Simulation summary

crystal  symmetry  system  functional  remark  result  experiment
BaO  P6_3/mmc  at 6 GPa  DFT-r2SCAN  without LO-TO splitting  highest optical phonon frequency at Γ 295 cm-1  BaO (Fm-3m) at ambient pressure: highest zone-centre phonon 146 cm⁻¹ (infrared TO mode)
NbFeNiGa  I-4m2  -  MS-B86bl  -  magnetic moment per atom 0.50 μ_B/atom  -
WPd3  Fmmm  -  DFT-HSE06  -  theoretical band gap 0.00 eV  -
PbLaS2F  P4/nmm  -  DFT-r2SCAN  -  harmonic average of the effective mass of holes over crystal directions 0.955 m_0  -
Lu2Mn3NiSn4  C222  -  DFT-PBEsol  doubtful  crystal density 9.018 g/cm³  -
CsRbCa2P2  P4mm  -  DFT-PBEsol  -  E_f -0.82 eV atom⁻¹  -
Ag2PbO2  C2/c  +1.2% biaxial strain in the (010) plane  DFT-r2SCAN  without LO-TO splitting  highest optical phonon frequency at Γ 474 cm-1  -
Sn2Si3  Imm2  -  optB88-vdW  -  E_f 0.18 eV atom⁻¹  -
Sr2BeP2  Cmc2_1  -  DFT-r2SCAN  -  DOS near EF (about ±0.2 eV) 0.044 states/eV per atom  -
HfSH2  Pmn2_1  -  DFT-HSE06  without LO-TO splitting  highest optical phonon frequency at Γ 1510 cm-1  -
LuYTa2O8  P2  -  DFT-r2SCAN  -  low-frequency dielectric constant 16.8  -
Mg2Hg4Se5Te  P3m1  -  DFT-PBEsol  -  atomic volume 28.9 A^3/atom  -
Hf5Al  Cmmm  -  rev-vdW-DF2  -  DOS near EF (about ±0.2 eV) 1.057 states/eV per atom  -
Cs6Au4BrCl  I4/mmm  -  DFT-r2SCAN  -  crystal density 6.061 g/cm³; average nearest-neighbor distance ⟨dNN⟩ 3.676 Å; lattice parameter a 6.014 Å; lattice parameter c 25.76 Å; average distance from Br to its 8 nearest neighbors 3.665 Å; average distance from Cl to its 8 nearest neighbors 3.665 Å  -
CaCu3B  P-6m2  -  DFT-r2SCAN  -  crystal density 5.639 g/cm³; average nearest-neighbor distance ⟨dNN⟩ 2.315 Å; lattice parameter a 5.049 Å; lattice parameter c 3.221 Å; average distance from the Cu site to its 2 nearest neighbors 2.165 Å  -
W2B  I4/mcm  +1.5% uniaxial deformation along [100]  r2SCAN+SOC  -  DOS near EF (about ±0.2 eV) 0.525 states/eV per atom; elastic strain energy 3.649 meV atom⁻¹; longitudinal stress in uniaxial tension (+) or compression (−) 6.354 GPa  -